{"compound": "niobium diarsenide (NbAs2)", "space_group": "No. 139", "method": "LDA (VWN)+SOC", "density of states within about 0.2 eV of the Fermi level [states/eV per atom]": 0.466}
{"compound": "Be3CdO4", "space_group": "I-42m", "method": "MACE-MPA-0 (machine-learned potential)", "bulk modulus [GPa]": 164}
{"compound": "wurtzite gallium monophosphide", "space_group": "No. 186", "method": "DFT (r2SCAN)", "volume [Å³ per atom]": 20.6, "measured": "GaP (F-43m): volume 20.24 Å³/atom (diffraction)"}
{"compound": "PbSn", "space_group": "Pmma", "method": "WC", "remark": "without LO-TO splitting", "highest zone-center phonon [cm⁻¹]": 167}
{"compound": "Pb2SSe", "space_group": "P4/nmm", "system": "-0.75% biaxial strain in the (001) plane", "method": "DFT (r2SCAN)", "electron effective mass [electron masses]": 0.16}
{"compound": "θ-aluminium oxide", "space_group": "No. 12", "system": "-1.6% uniaxial strain along [010]", "method": "rigid-ion Morse (force field)", "energy relative to the unstrained cell [meV/atom]": 2.303, "uniaxial stress, positive in tension [GPa]": -5.235}
{"compound": "NaScZr2O6", "space_group": "No. 121", "method": "DFT (PBE)", "hole mass (harmonic mean over directions) [m_e]": 1.305}
{"compound": "TaNbCN", "space_group": "No. 5", "method": "SevenNet-l3i5 (machine-learned potential)", "shear modulus (Hill average) [GPa]": 139.2, "Young's modulus (Hill average) [GPa]": 365.0, "highest zone-centre vibration of the computed cell [cm⁻¹]": 655.1, "energy relative to the Imm2 order [meV/atom]": -1.041, "Poisson's ratio (Hill average)": 0.311, "longitudinal speed of sound in a polycrystal [km/s]": 6.807}
{"compound": "InAgZr2O6", "space_group": "No. 121", "system": "on the lattice of InAgTi2O6", "method": "DFT (r2SCAN)", "electron effective mass [electron masses]": 0.36}
{"compound": "HfZrSiTa", "space_group": "No. 6", "method": "rev-vdW-DF2", "formation energy [eV per atom]": -0.27}
{"compound": "CuBiO2", "space_group": "No. 71", "system": "-0.75% biaxial strain in the (010) plane", "method": "hybrid DFT (HSE06)", "calculated smallest direct gap [eV]": 1.707}
{"compound": "ordered Hf0.5Zr0.5N", "space_group": "No. 187", "method": "DFT-LDA", "formation energy [eV per atom]": -2.15}
{"compound": "Ti6ZnSn", "space_group": "No. 187", "system": "-1% biaxial strain in the (11-20) plane", "method": "hybrid DFT (HSE06)", "calculated band gap [eV]": 0.00}
{"compound": "ordered MnS0.5Se0.5", "space_group": "No. 11", "method": "DFT (PBE)", "density [g/cm³]": 5.037, "mean distance to the nearest neighbour [Å]": 2.595, "lattice constant a [Å]": 6.420, "lattice constant b [Å]": 3.725, "lattice constant c [Å]": 6.468, "β of the conventional cell [°]": 109.7}
{"compound": "MgInAlO4", "space_group": "R3m", "system": "+1.2% uniaxial strain along [0001]", "method": "DFT (PBEsol)", "volume [Å³ per atom]": 11.3}
{"compound": "MgTe", "space_group": "Fm-3m", "method": "DFT (PBEsol)", "bulk modulus [GPa]": 50}
{"compound": "Ga3PAs2", "space_group": "No. 186", "system": "+1.6% biaxial strain in the (10-10) plane", "method": "HSE06@PBE", "calculated band gap [eV]": 1.31}
{"compound": "HgTlAlTe4", "space_group": "No. 82", "method": "DFT (PBEsol)", "density [g/cm³]": 6.753, "mean distance to the nearest neighbour [Å]": 2.703, "lattice constant a [Å]": 6.098, "lattice constant c [Å]": 12.46, "mean distance from the Tl site to its 4 nearest neighbours [Å]": 2.897}
{"compound": "ordered Ba0.5Ca0.5O", "space_group": "No. 187", "method": "DFT (PBE)", "hole mass (harmonic mean over directions) [m_e]": 0.913, "shear modulus (Hill average) [GPa]": 27.70, "Young's modulus (Hill average) [GPa]": 74.29, "elastic constant C11 [GPa]": 128.9, "elastic constant C12 [GPa]": 67.68}
{"compound": "TiSn3S3Se5", "space_group": "P3m1", "system": "+1% biaxial strain in the (0001) plane", "method": "MACE-MPA-0+D3(BJ) (machine-learned potential)", "volume [Å³ per atom]": 23.8}
{"compound": "AgBiO2", "space_group": "No. 194", "method": "DFT (r2SCAN)", "calculated band gap [eV]": 0.87}
{"compound": "ordered In0.5Ga0.5P", "space_group": "No. 156", "method": "PBE0@PBE", "calculated band gap [eV]": 2.08, "measured": "In0.5Ga0.5P (phase not stated): band gap 1.83 eV (p-type)"}
{"compound": "Sr2ZrSnO6", "space_group": "No. 38", "method": "PBE0@PBE", "calculated band gap [eV]": 4.71}
{"compound": "AuSbSeTe", "space_group": "No. 156", "system": "on the lattice of AgSbSeTe", "method": "DFT (PBE)", "lowest optical phonon at the zone centre (negative if imaginary) [cm⁻¹]": 24.59}
{"compound": "cubic rhenium(VI) oxide", "system": "+0.5% biaxial strain in the (110) plane", "method": "PET-OMat-S (machine-learned potential)", "volume [Å³ per atom]": 13.7, "measured": "unstrained ReO3 (Pm-3m): volume 13.02 Å³/atom (diffraction)"}
{"compound": "ordered Sn0.5Si0.5O2", "space_group": "No. 65", "system": "+0.5% biaxial strain in the (010) plane", "method": "hybrid DFT (HSE06)", "calculated band gap [eV]": 3.55}
{"compound": "fluorite-type cobalt disilicide", "space_group": "No. 225", "system": "+0.75% biaxial strain in the (001) plane", "method": "LDA (VWN)", "density of states within about 0.2 eV of the Fermi level [states/eV per atom]": 0.353, "mean Fermi velocity [10⁵ m/s]": 7.313}
{"compound": "ordered Sc0.875In0.125N", "space_group": "No. 12", "method": "DFT (PBE)", "lattice constant a [Å]": 10.17, "lattice constant b [Å]": 4.539, "lattice constant c [Å]": 9.087, "density [g/cm³]": 4.793, "mean distance to the nearest neighbour [Å]": 2.234, "β of the conventional cell [°]": 116.5}
{"compound": "NiMoSi", "space_group": "No. 189", "system": "at 3 GPa", "method": "DFT (PBEsol)", "volume [Å³ per atom]": 12.6}
{"compound": "MnZnO3", "space_group": "R32", "system": "+3% biaxial strain in the (0001) plane", "method": "AM05", "largest spin moment on one atom [μB]": 2.294}
{"compound": "SnAl2", "space_group": "No. 164", "system": "on the lattice of GaAl2", "method": "DFT (PBE)", "density of states within about 0.2 eV of the Fermi level [states/eV per atom]": 0.424}
{"compound": "orthorhombic lithium copper vanadate", "method": "DFT-LDA", "remark": "doubtful: the cell isn't fully relaxed", "volume [Å³ per atom]": 9.5, "measured": "volume 10.29 Å³/atom (diffraction)"}